DFT results

r2SCAN gives hexagonal ordered Hf0.25Ti0.75 in P6_3/mmc a lattice constant a of 6.025 Å, a lattice constant c of 4.724 Å, a density of 7.203 g/cm³, a mean distance to the nearest neighbour of 2.918 Å and a shortest distance between two atoms of 2.902 Å.
r2SCAN+D3(BJ) predicts that monoclinic ordered W0.5Mo0.5S2 in Cm has a lattice constant a of 12.46 Å, a lattice constant b of 3.171 Å, a lattice constant c of 10.99 Å, a density of 6.312 g/cm³, a mean distance to the nearest neighbour of 2.400 Å and a β of the conventional cell of 98.46 °.
PBEsol gives CdP2 in I4122 a lattice constant a of 7.666 Å, a lattice constant c of 4.433 Å, a density of 4.446 g/cm³, a mean distance to the nearest neighbour of 2.337 Å and a mean distance from Cd to its 4 nearest neighbours of 2.600 Å. Experiment gives CdP2 (I4122) a = 7.683, c = 4.46 Å (X-ray diffraction). Experiment gives CdP2 (α, Pna21) a density of 4.19 g/cm³ (single crystal, directly measured density).
r2SCAN+D3(BJ) predicts that Sb at the W position (SbW) (site 2 of 2) in trigonal MoNbSe8W2 in P3m1 (1/8 substitution) has a lattice constant a of 3.382 Å, a lattice constant c of 25.81 Å, a mean distance from the doped site to its 6 nearest neighbours of 2.661 Å and a change in volume per atom of 2.114 %.
PBEsol predicts that rhombohedral ordered Mg0.5Cd0.5Te in R3m (-2% biaxial strain in the (0001) plane ({111} of the parent cubic lattice)) has a lattice constant a of 4.487 Å and a lattice constant c of 22.76 Å.
PBE gives VFeCoGe in F-43m a lattice constant a of 5.745 Å.
PBEsol gives S at the N position (SN) (site 4 of 8) in monoclinic GeN4Si2 in Pm (with 12.5% sulfur) a lattice constant a of 8.180 Å, a lattice constant b of 3.028 Å, a lattice constant c of 7.807 Å, a mean distance from the doped site to its 3 nearest neighbours of 2.156 Å and a change in volume per atom of 10.09 %.
PBE gives Ta at the Nb position (TaNb) in cubic ordered Nb3Al0.5In0.5 in Pm-3 (with 4.17% tantalum) a lattice constant a of 5.258 Å, a mean distance from the doped site to its 14 nearest neighbours of 3.050 Å and a change in volume per atom of -0.020 %.
PBE+D3(BJ) gives monoclinic CdP2S6Zn in C2 a lattice constant a of 6.057 Å, a lattice constant b of 10.49 Å and a lattice constant c of 6.723 Å.
r2SCAN gives Sn substituting for Ge in GeSb2Te4 in R-3m (1 in 4) a lattice constant a of 4.326 Å, a lattice constant c of 39.20 Å, a mean distance from the doped site to its 6 nearest neighbours of 3.054 Å and a change in volume per atom of 1.309 %.
PBEsol predicts that Ge at the As position (GeAs) in orthorhombic AlAsInSb in Pmm2 (with 25% germanium) has a lattice constant a of 4.278 Å, a lattice constant b of 4.338 Å, a lattice constant c of 6.149 Å, a mean distance from the doped site to its 4 nearest neighbours of 2.544 Å and a change in volume per atom of 0.120 %.
PBE predicts that Zr substituting for La (site 4 of 5) in La5YO9 in P3m1 (1 in 15) has a lattice constant a of 3.883 Å, a lattice constant c of 18.30 Å, a mean distance from the doped site to its 4 nearest neighbours of 2.092 Å and a change in volume per atom of -1.646 %.
PBE predicts that Ge substituting for Al (4-fold site) in theta-Al2O3 in C2/m (25% Ge) has a lattice constant a of 12.23 Å, a lattice constant b of 2.937 Å, a lattice constant c of 5.974 Å, a mean distance from the doped site to its 4 nearest neighbours of 1.919 Å and a change in volume per atom of 6.677 %.
PBE predicts that cubic O3SZn4 in P-43m has a lattice constant a of 4.821 Å.
rev-vdW-DF2 gives hexagonal NbSe4W in P-6m2 a lattice constant a of 3.374 Å and a lattice constant c of 12.93 Å.
PBE gives Sb at the S position (SbS) in tetragonal B2S2Te in I4_1md (1/12 substitution) a lattice constant a of 6.296 Å, a lattice constant c of 8.911 Å, a mean distance from the doped site to its 3 nearest neighbours of 2.318 Å and a change in volume per atom of 3.398 %.